{"compound": "gallium(II) sulfide (GaS)", "space_group": "#160", "system": "2D sheet, 1-layer", "experiment": "GaS (P63/mmc): ionisation energy = 6.5 eV (ultraviolet photoemission in ultrahigh vacuum)", "method": "HSE06@PBE", "ionization energy [eV]": 6.81}
{"compound": "ordered Cd₀.₅Hg₀.₅S", "space_group": "#31", "method": "r²SCAN", "a [Å]": 4.189, "cell parameter along the b axis [Å]": 7.230, "c-axis lattice parameter [Å]": 6.821, "mass per unit volume [g/cc]": 6.063, "avg. NN distance rNN [Å]": 2.553, "shortest interatomic distance d_min [Å]": 2.549}
{"compound": "HfGeSn₄N₈", "space_group": "#6", "method": "SCAN", "atomic volume [Å^3/atom]": 15.9}
{"compound": "cubic CsO₄Cl", "experiment": "volume = 21.01 Å³/atom (diffraction)", "method": "MACE-MPA-0 (machine-learned potential)", "atomic volume [Å^3/atom]": 22.1}
{"compound": "(010) ordered RuP₀.₅Sb₀.₅ surface", "space_group": "#31", "system": "t_film = 12.9 Å", "method": "PET-OMAD-S (machine-learned potential)", "surface energy per unit area [J/m2]": 1.35}
{"compound": "MgZnW2O8", "space_group": "P2", "system": "Cl substituting for O (site 4 of 4), 1 in 16", "method": "PBE", "a [Å]": 4.818, "cell parameter along the b axis [Å]": 5.833, "c-axis lattice parameter [Å]": 5.140, "average distance from the dopant site to its nearest neighbor [Å]": 2.382, "ΔV/V (per-atom volumes) [%]": 5.980}
{"compound": "(110) zinc-blende Si₀.₅Ge₀.₅ surface", "space_group": "#216", "system": "17.8 Å thick hydrogen-passivated film", "method": "LDA", "ionization energy [eV]": 4.50}
{"compound": "Cd4ZnTe5", "space_group": "R3m", "system": "(11-20) surface, 9.1 Å film", "method": "HSE06", "conduction band minimum below the vacuum level [eV]": 3.57}
{"compound": "ordered W₀.₅Mo₀.₅Si₂", "system": "slab model of the (010) surface, ~8 Å slab cut parallel to the {001} planes of the tetragonal parent structure", "method": "RPBE", "remark": "doubtful", "density of states within about 0.2 eV of the Fermi energy [states/eV per atom]": 0.452}
{"compound": "AuIn2", "space_group": "Fm-3m", "system": "(110) surface, 11.8 Å film", "method": "PBE", "work function φ [eV]": 4.18}
{"compound": "alpha-quartz SiO2", "space_group": "P3221", "system": "(0001) surface, 12.7 Å film", "experiment": "SiO2 (amorphous): ionisation energy = 9.4 eV", "method": "PW91", "ionization energy [eV]": 8.40}
{"compound": "Si2C3", "space_group": "C2/m", "method": "PBEsol", "E_form [eV atom⁻¹]": 0.59}
{"compound": "Al4P3As", "space_group": "R3m", "system": "neutral Al interstitial, 48-atom cell, from the pure elements", "method": "PET-OMat-S (machine-learned potential)", "formation energy [eV]": 3.19}
{"compound": "rock-salt BaSe", "space_group": "Fm-3m", "system": "(001) surface, 13.1 Å film", "experiment": "BaSe (cubic, Fm-3m): ionisation energy = 4.7 eV (298 K, photoelectric threshold)", "method": "HSE06+D3(BJ)", "ionization energy [eV]": 4.79}
{"compound": "PtNi₇", "space_group": "#12", "method": "PET-OMat-S (machine-learned potential)", "E_form [eV atom⁻¹]": -0.03}
{"compound": "GaAlPAs", "space_group": "#160", "system": "Cd_Ga, on 1 of 7 sublattice sites", "method": "PBEsol+D3(BJ)", "calculated maximum gap around the Fermi energy [eV]": 1.106, "calculated E_gap (HOMO-LUMO) [eV]": 0.000}